| crystal | symmetry | system | observed | functional | remark | result |
|---|---|---|---|---|---|---|
| Be2Zn3S5 | R3m, No. 160 | under 2.5 GPa pressure | - | r²SCAN | - | electron band mass 0.41 m_0 |
| Sn4C3O | Cmmm, No. 65 | - | - | PBEsol+U | - | DOS within ~0.2 eV of EF 0.195 states/eV per atom |
| BiSF | Pnma, No. 62 | - | - | LDA | doubtful: it includes the strain energy of another functional's geometry | formation enthalpy -1.43 eV/atom |
| CO2 | P42/mnm, No. 136 | under 2 GPa pressure | - | PET-MAD-S 1.6+D3(BJ) (machine-learned potential) | - | lowest zone-centre optic mode frequency (negative when imaginary) 126.3 cm^-1 |
| Pb3Se2Te | P31m | - | - | PBEsol | - | V/N 37.3 Å³ per atom |
| KYCl2Br2 | R3m, No. 160 | - | - | LDA | - | computed Eg 3.88 eV |
| ZrSSe | P63mc, No. 186 | - | - | r2SCAN+rVV10 | - | V/N 24.6 Å³ per atom |
| BeCd5S6 | P3m1 | - | - | MS0 | doubtful: it includes the strain energy of another functional's geometry | formation enthalpy -0.67 eV/atom |
| Co3Ni | P-6m2, No. 187 | - | - | r2SCAN-L | - | net magnetic moment μ 1.43 μ_B/atom |
| LiTlTiF6 | P312, No. 149 | biaxially strained by +3% in the (0001) plane | - | DD-r2SCANH | - | computed Eg 7.44 eV |
| Co2C | Pnnm | -0.8% uniaxial strain along [001] | unstrained Co2C (Pnnm): volume = 9.38 Å³/atom (diffraction) | SevenNet-l3i5 (machine-learned potential) | - | V/N 9.1 Å³ per atom |
| RaCrS2 | P4/nmm, No. 129 | ↑↓↑↓ spin stacking of (110) planes | - | HSE06 | doubtful: it includes the strain energy of another functional's geometry | ΔE vs. ferromagnetic start 21.24 meV per Cr atom |
| CdZn4Se3Te2 | Cm, No. 8 | - | - | Stillinger-Weber (force field) | - | shear modulus (VRH average) 29.35 GPa; polycrystalline Young's modulus (Hill) 77.02 GPa; Poisson's ratio νH in the Hill approximation 0.312; longitudinal sound speed in the polycrystalline material 4.400 km s⁻¹; speed of sound (shear waves, polycrystal) 2.301 km s⁻¹; elastic-constant Debye temperature TD 258.9 K |
| C10H10Fe | P21/c, No. 14 | under 3 GPa pressure | - | evGW0@r2SCAN | - | computed Eg 4.97 eV |
| SrCuSCl | P4/nmm, No. 129 | - | - | WC | doubtful: it includes the strain energy of another functional's geometry | formation enthalpy -1.41 eV/atom |
| Ag2CdSiS3Te | Cm, No. 8 | - | - | HSE06 | - | unit-cell edge length a 8.254 Å; cell parameter along the b axis 7.975 Å; c-axis lattice parameter 7.163 Å; density ρ 4.919 g/cm³; mean NN distance 2.344 Å; conventional unit cell angle β 123.8 ° |
| C14H14N4S4 | P-1, No. 2 | - | - | r2SCAN+D3(BJ) | - | V/N 10.8 Å³ per atom |
| MgTaCo6 | P4/mmm, No. 123 | - | - | r²SCAN | - | net magnetic moment μ 0.85 μ_B/atom |
| ordered In0.4Al0.6N | C2/m, No. 12 | ε_biax = +2% in the (001) plane, all other strains zero | - | r²SCAN | - | computed Eg 2.40 eV |
| AuCu2Li | I-4m2 | on the lattice of AuCu2Mg | - | r²SCAN | - | DOS within ~0.2 eV of EF 0.275 states/eV per atom; average vF 9.779 10⁵ m/s |
| Lu3Pb7 | Cmmm, No. 65 | - | - | PBEsol | - | elastic-constant Debye temperature TD 146.2 K |
| cubic LaFeO3 | Pm-3m, No. 221 | - | - | LDA | doubtful: it includes the strain energy of another functional's geometry | energy relative to the P4/mbm phase -28.98 meV/atom |
| Ti2NbNi3Cu3Al3 | Imm2, No. 44 | under 15 GPa pressure | - | PBEsol | - | V/N 12.0 Å³ per atom |
| HfZrSnTe6 | P3m1, No. 156 | biaxially strained by +1.6% in the (11-20) plane | - | HSE06 | - | computed Eg 0.00 eV |
| Ba3Cu2O5 | Immm | - | - | r²SCAN | - | unit-cell edge length a 3.802 Å; cell parameter along the b axis 4.076 Å; c-axis lattice parameter 20.96 Å; density ρ 6.329 g/cm³; mean NN distance 2.184 Å |
| CuGaSi2O6 | R3 | -1% biaxial strain in the (0001) plane | - | r²SCAN | - | E(ε) − E(0) 3.259 meV/atom; mean in-plane stress σ∥ (positive = tensile) -5.513 GPa |
| ordered HgSi0.25Ge0.75 | R3m, No. 160 | using the Sn4SiGe3 cell parameters | - | r²SCAN | - | mean NN distance 2.697 Å; mean Hg-site bond distance (CN = 4) 2.944 Å |
| TiTaRu2Si4 | P4mm, No. 99 | - | - | r²SCAN | - | formation enthalpy -0.39 eV/atom |
| Li2SiWO6 | R-3, No. 148 | R-3 ordered phase, 0% dissimilar pairs | - | LDA | doubtful: it includes the strain energy of another functional's geometry | relative energy E_rel (reference: R3 ordering) 176.6 meV/atom |
| MgSc2Ir | P4/mmm, No. 123 | - | - | r²SCAN | - | elastic-constant Debye temperature TD 296.2 K |
| IrGe | Pnma, No. 62 | under 9 GPa pressure | IrGe (Pnma) at ambient pressure: volume = 15.37 Å³/atom (diffraction) | PET-OMAD-S (machine-learned potential) | - | V/N 14.7 Å³ per atom |
| RbKCdO2 | I4mm, No. 107 | biaxially strained by +1.5% in the (001) plane | - | mBEEF | - | E(ε) − E(0) 1.068 meV/atom; mean in-plane stress σ∥ (positive = tensile) 0.591 GPa |